tetragonal RhAg2Zn5 (I4/mmm) by PBEsol → wavenumber of the lowest-lying optical phonon at the Brillouin zone centre (negative if imaginary) 86.08 1/cm
Ta4Mo, (001) film, about 8 Å thick ({100} on the underlying cubic axes), with V for the outermost Ta by HSE06 → N(E) within ~0.2 eV of EF 0.757 states/eV per atom
ZnBr2, freestanding sheet by HISS → IP 8.32 eV
trigonal CoCu3Al6 (P3m1), (11-20)-oriented surface, 6.1 Å slab by r2SCAN → electron work function 4.67 eV
trigonal Mg7In4Sn (P-3m1), neutral Va_Mg (site 4 of 4), 48-atom simulation cell by r2SCAN → average nearest-neighbor outward relaxation at the defect site -0.044 Å, largest atomic shift in the host crystal 0.093 Å
monoclinic Sn2HgSe3 (C2/c), Te_Se (4-fold site), sublattice concentration 1/12 by r2SCAN (remark: doubtful: it includes the strain energy of another functional's geometry) → ΔE_sub 0.35 eV
tetragonal Sc4CuAuAg6 (I4mm) by HSE06 (remark: doubtful: it includes the strain energy of another functional's geometry) → ΔE_mix vs. P4mm Sc2AuAg3 and P4mm Sc2CuAg3 -1.315 meV/atom
MgAg2GaF7 (Imma), Br substituting for F (next to 1 Ga), 1 in 28 by HSE06 → cell parameter a 7.341 Å, b-axis lattice constant 10.38 Å, lattice constant c 7.911 Å, mean shortest interatomic distance from the doping site 2.518 Å, relative change in mean atomic volume 3.206 %
Nb2V3Fe (R-3m), Os substituting for Fe, 1 in 4 by HSE06 (remark: doubtful: it includes the strain energy of another functional's geometry) → ΔE_sub -2.51 eV
YTi2Al4 (I4/mmm) by PET-OMat-S (machine-learned potential) → B0 83 GPa
Cs2GeCl5Br (I4mm), (100) surface, 7.3 Å film by LDA (remark: doubtful: it includes the strain energy of another functional's geometry) → surface energy σ 0.16 J/m^2
Mg2MnCl6, S_Cl (next to 1 Mg and 2 Mn) in a sheet, sublattice concentration 1/18 by r2SCAN (remark: doubtful) → IP 6.27 eV
monoclinic Ti3CuGa3 (C2/m) by HSE06 → N(E) within ~0.4 eV of EF 0.479 states/eV per atom
monoclinic Cu2ZnGa2Se4S (Cm) by HSE06 → absorption edge at α = 10 μm⁻¹ 2.520 eV, optical reflectivity at a wavelength of 589 nm 25.14 %, index of refraction at 589 nm 2.981, extinction coefficient at 589 nm 0.282, index of refraction at 193 nm 2.603, extinction coefficient at 193 nm 1.704
tetragonal Cr4Fe5 (I4/mmm) by PET-OMat-S (machine-learned potential) (remark: without LO-TO splitting) → highest phonon wavenumber at q = 0 (without LO–TO splitting) 315 1/cm
MgAl2GeO6 (C2/c), Ag substituting for Mg, 1 in 4 by PBEsol → calculated widest band gap in the vicinity of the Fermi level 2.466 eV, calculated electronic gap between occupied and empty levels 0.299 eV
orthorhombic TaPt (Pmma), Fe_Pt, sublattice concentration 1/16 by PBEsol → N(E) within ~0.4 eV of EF 0.769 states/eV per atom
trigonal CdHgZnTe3 (P3m1), (11-20)-oriented surface, 4.5 Å slab by PBEsol → IP 5.27 eV
ScZrPtPd, thin film exposing the (110) face, thickness ~9 Å, Cu replacing the outermost Pd atoms by HSE06 → N(E) within ~0.2 eV of EF 0.649 states/eV per atom
monoclinic In4Ga2Sb5P (C2) by rMS-RPBEl (remark: doubtful: it includes the strain energy of another functional's geometry) → ΔE_mix vs. C2/m In2GaSb3 and C2/m In2GaP3 2.806 meV/atom
orthorhombic Ta5Co (Cmmm), (010)-oriented surface, 13.3 Å slab by HSE06 → calculated energy band gap 0.00 eV
Ti10ZnSb5 (C2), neutral Ti vacancy (15-fold site), 32-atom cell, from the pure elements by PET-MAD-S 1.6 (machine-learned potential) → defect formation enthalpy ΔHf 1.68 eV
monoclinic Ba4PtPdBr2 (P2/m), neutral Br_i, 32-atom cell, μi = μi(pure element) by vdW-DF-cx (remark: doubtful: it includes the strain energy of another functional's geometry) → defect formation enthalpy ΔHf -2.71 eV
tetragonal Mg2AuGaSe4 (I-42m) by PET-OMat-S (machine-learned potential) → B0 50 GPa
hexagonal CsY2TlSe4 (P-6m2), (11-20)-oriented surface, 10.3 Å slab by r2SCAN → surface energy σ 0.55 J/m^2
GaS (R-3m), Cr substituting for S, 12.5% Cr by HSE06 → calculated widest band gap in the vicinity of the Fermi level 0.375 eV, calculated electronic gap between occupied and empty levels 0.000 eV, net magnetic moment of the simulation cell (spin only) 4 Bohr magnetons, maximum local spin moment 3.993 Bohr magnetons [lab value: GaS (3-layer polytype, R-3m): band gap = 2.55 eV (film, room-temperature photoluminescence)]
tetragonal ScZrBi (I4/mmm), neutral Va_Sc, 30-atom simulation cell by BEEF-vdW → N(E) within ~0.4 eV of EF 0.991 states/eV per atom
trigonal Pb6SSe2Te3 (P3m1) by r2SCAN → cell parameter a 4.470 Å, lattice constant c 21.89 Å
TaNb3As2P2 (C2), neutral As vacancy (site 2 of 2), 32-atom cell, from the pure elements by r2SCAN+SOC (remark: doubtful: it includes the strain energy of another functional's geometry) → defect formation enthalpy ΔHf 4.11 eV
BiF2Cl, thin film exposing the (001) face, about 14 Å thick, orientation given in the ordered crystal's axes, with bromine in place of the outermost fluorine by PBEsol → IP 7.40 eV
trigonal CaZnO2 (P3_121), Ag_Zn, sublattice concentration 1/9 by r2SCAN+D4 → net magnetic moment of the simulation cell (spin only) 1 Bohr magnetons, maximum local spin moment 0.276 Bohr magnetons
trigonal Ba3NbFe2O9 (P-3m1), Mn_Fe, sublattice concentration 1/4 by PBEsol+DMFT → largest paramagnetic-state d-shell local moment at long times 4.627 Bohr magnetons, largest unscreened (instantaneous) d-shell local moment 4.665 Bohr magnetons